Q: What does DD-RSH-CAM with spin-orbit coupling give for monoclinic GaTlO2 [C2]?
A: The calculated band gap is 3.35 eV.

Q: What does HSE06 give for BaSnTeO6 [P312]?
A: The calculated band gap is 4.61 eV.

Q: What does r2SCAN0 give for monoclinic Ba2K2TeO6 [C2/c]?
A: The calculated band gap is 5.46 eV.

Q: What does r2SCAN+U give for orthorhombic GeWO4 [Cmmm]?
A: The calculated band gap is 1.79 eV.

Q: What does r2SCAN give for orthorhombic Tb3PSe2 [Immm] (remark: 4f levels left out)?
A: The calculated band gap is 0.00 eV.

Q: What does HSE06 give for cubic Al8Bi8SrBa15O48 [F-43m]?
A: The calculated band gap is 1.23 eV.

Q: What does HSE06 give for GaAl3O6 [Ia-3]?
A: The calculated band gap is 6.19 eV.
In experiments on GaAl3O6 (alloy, R-3c), the band gap is 7.88 eV (film, XPS energy-loss onset).

Task: estimate the HSE06 result for InVO4 [I41/amd].
Answer: calculated band gap 4.16 eV

Q: What does r2SCAN give for triclinic Cs4Hf3O9 [P-1]?
A: The calculated band gap is 4.05 eV.

Task: estimate the r2SCAN+rVV10 result for PdSb4O6 [Fd-3m].
Answer: calculated band gap 2.35 eV

Q: What does r2SCAN give for tetragonal V2NbSi [P42/mmc]?
A: The calculated band gap is 0.00 eV.

Task: estimate the HSE06 result for tetragonal Sn8Ge3Si [P-4].
Answer: calculated band gap 0.89 eV

Task: estimate the HSE06 result for PtGaS [P21/c].
Answer: calculated band gap 0.00 eV

Task: estimate the HSE06 result for K2TiTeO6 [Fm-3m].
Answer: calculated band gap 3.00 eV

Task: estimate the r2SCANh result for Sc2WO6 [P2/c].
Answer: calculated band gap 4.47 eV

Task: estimate the r2SCAN result for CdAl2O4 [Pnma].
Answer: calculated band gap 3.45 eV

Q: What does HSE06 give for orthorhombic Ga3Fe2N5 [Cmc21]?
A: The calculated band gap is 3.42 eV.

Q: What does HSE06 give for triclinic Hg3Mg3Rb4Te8 [P-1]?
A: The calculated band gap is 2.31 eV.

Q: What does HSE06 give for monoclinic ScSbS3 [P21/m]?
A: The calculated band gap is 1.41 eV.

Q: What does r2SCAN+rVV10 give for trigonal V2NiBaK2O8 [P-3m1]?
A: The calculated band gap is 2.89 eV.

Q: What does r2SCAN+rVV10 give for trigonal W2HgSe4 [P-3m1]?
A: The calculated band gap is 0.82 eV.

Q: What does r2SCAN give for tetragonal Co8Hf [I4/mmm]?
A: The calculated band gap is 0.00 eV.

Task: estimate the HSE06 result for orthorhombic lead bismuth oxyiodide (PbBiO2I) [Cmcm].
Answer: calculated band gap 2.89 eV
Experiment gives PbBiO2I (alloy, I4/mmm) a band gap of 2.2 eV (absorption edge in diffuse reflectance at ambient pressure).

Task: estimate the r2SCAN result for TbPdSn [Pnma] (remark: 4f levels left out).
Answer: calculated band gap 0.00 eV